Computed values

tetragonal Cu2ZnHfSe4 (space group I-42m) by PET-MAD-S 1.6 (machine-learned potential) (remark: without LO-TO splitting) → top zone-centre optical mode 236 cm-1
rhombohedral CsCdAs3O6 (space group R3) by MACE-MPA-0+D3(BJ) (machine-learned potential) → G_Hill 6.37 GPa, Hill Young's modulus EH 17.35 GPa, c11 20.21 GPa, c12 17.50 GPa, c13 15.25 GPa, c33 73.67 GPa
Co3Pd (space group P-6m2) by PBEsol → mean atomic volume 11.7 Å³ per atom
monoclinic Ag2NiSn (space group Pm), +1.5% biaxial strain in the (001) plane by PW91 → near-Fermi-level density of states (DOS, window half-width ≈ 0.2 eV) 0.485 states/eV per atom, strain energy 2.763 meV atom⁻¹, average in-plane stress (tensile positive) 1.585 GPa
trigonal MgCdZn2S4 (space group P3m1) by SevenNet-l3i5 (machine-learned potential) → ΔEf -0.90 eV per atom
trigonal Ga3Sb2As (space group P3m1), +0.75% biaxial strain in the (0001) plane by PBE → near-Fermi-level density of states (DOS, window half-width ≈ 0.2 eV) 0.035 states/eV per atom
cubic Ba2ZrPbO6 (space group Fm-3m) by HSE06@PBE → calculated smallest valence-to-conduction band gap at the same k-point 4.139 eV
TaAsCl, sheet, +3.2% uniaxial strain along a shortest lattice vector, other dimensions held by PBE (remark: without LO-TO splitting) → top zone-centre optical mode 295 cm-1
cubic Au (gold) (space group Im-3m) by AM05 → mean atomic volume 17.2 Å³ per atom; vs experiment: Au (Fm-3m): volume = 16.96 Å³/atom (diffraction)
alpha-ferrous sulphate (space group Cmcm), +2.4% uniaxial strain along [100] by PBE (remark: doubtful) → c 6.585 angstrom, mean ε_trans -1.385 %
monoclinic SnTiMoTe6 (space group Cm), +1% biaxial strain in the (001) plane by rev-vdW-DF2 → near-Fermi-level density of states (DOS, window half-width ≈ 0.2 eV) 0.526 states/eV per atom, strain energy 1.330 meV atom⁻¹, average in-plane stress (tensile positive) 0.809 GPa
monoclinic LiVS2 (lithium vanadium disulfide) (space group C2/m) by vdW-DF-cx → calculated Eg 0.00 eV
RbLaF4 (space group R-3m), +0.8% biaxial strain in the (0001) plane by LDA → calculated Eg 6.58 eV
La4Ti2VO12 (space group P-1) by r2SCAN → net magnetic moment μ 0.05 μB/atom
trigonal MgZnO2 (space group P3m1) by PBE → ΔEf -2.02 eV per atom
tetragonal Eu2Pd2Sn (space group P4/mbm) by PBE+U → cell parameter a 7.637 angstrom, c 4.298 angstrom